First-principles data

We ran GFN1-xTB (tight binding) on SnGe [P63mc] and found that its G<sub>H</sub> is 23.13 GPa, its E<sub>Hill</sub> is 62.02 GPa, its E − E(P-3m1) is -68.90 meV atom⁻¹, its ν (Hill average) is 0.341, its theoretical Vickers hardness (H<sub>v</sub>, empirical model) is 3.493 GPa and its longitudinal acoustic velocity (polycrystalline average) is 4.126 km s⁻¹.
We ran DFT-PBE on AlGaN<sub>2</sub> [P3m1, No. 156] and found that its G<sub>H</sub> is 112.0 GPa, its E<sub>Hill</sub> is 279.2 GPa, its elastic constant C<sub>11</sub> is 348.9 GPa, its elastic constant C<sub>12</sub> is 119.8 GPa and its elastic constant C<sub>13</sub> is 86.49 GPa.
We ran DFT-PBEsol on Ge<sub>3</sub>Si [P-6m2, No. 187] and found that its G<sub>H</sub> is 49.48 GPa, its E<sub>Hill</sub> is 121.9 GPa, its elastic constant C<sub>11</sub> is 146.3 GPa, its elastic constant C<sub>12</sub> is 48.18 GPa, its elastic constant C<sub>13</sub> is 31.18 GPa and its elastic constant C<sub>33</sub> is 167.8 GPa.
We ran PET-MAD-S 1.6 (machine-learned potential) on Ta<sub>2</sub>NbWS<sub>8</sub> [P-1, No. 2] and found that its G<sub>H</sub> is 67.82 GPa and its E<sub>Hill</sub> is 158.0 GPa.
In experiments on GaP (F-43m), the Young's modulus is 140 GPa. In experiments on GaP (zincblende, F-43m), the shear modulus is 58 GPa (isotropic polycrystal average). We ran DFT-PBEsol on wurtzite gallium monophosphide and found that its G<sub>H</sub> is 52.32 GPa, its E<sub>Hill</sub> is 130.3 GPa, its elastic constant C<sub>11</sub> is 161.6 GPa, its elastic constant C<sub>12</sub> is 54.07 GPa and its elastic constant C<sub>13</sub> is 36.37 GPa.
In the lab, Te (P3121) shows a shear modulus of 16 GPa (trigonal), a Young's modulus of 41 GPa, a C11 of 34.4 GPa (single crystal), a C12 of 8.45 GPa (single crystal), a C13 of 24.5 GPa (single crystal) and a C33 of 72.2 GPa (trigonal, single crystal). We ran DFT-PBE on Te (tellurium) [P3<sub>1</sub>21, No. 152] and found that its G<sub>H</sub> is 26.32 GPa, its E<sub>Hill</sub> is 66.47 GPa, its elastic constant C<sub>11</sub> is 68.50 GPa, its elastic constant C<sub>12</sub> is 18.40 GPa, its elastic constant C<sub>13</sub> is 45.63 GPa and its elastic constant C<sub>33</sub> is 94.64 GPa.
When Ni3AgN [Pm-3m] is calculated with PET-OMat-S (machine-learned potential), the G<sub>H</sub> is 63.21 GPa, the E<sub>Hill</sub> is 170.4 GPa, the elastic constant C<sub>11</sub> is 290.3 GPa, the elastic constant C<sub>12</sub> is 134.1 GPa, the elastic constant C<sub>13</sub> is 134.3 GPa and the elastic constant C<sub>33</sub> is 289.6 GPa.
When Sn<sub>2</sub>N<sub>2</sub>S [Immm, No. 71] is calculated with SevenNet-l3i5 (machine-learned potential), the G<sub>H</sub> is 48.55 GPa, the E<sub>Hill</sub> is 125.2 GPa, the ν (Hill average) is 0.290, the longitudinal acoustic velocity (polycrystalline average) is 5.391 km s⁻¹, the polycrystalline shear wave velocity is 2.933 km s⁻¹ and the θ<sub>D</sub> from the mean sound velocity is 375.1 K.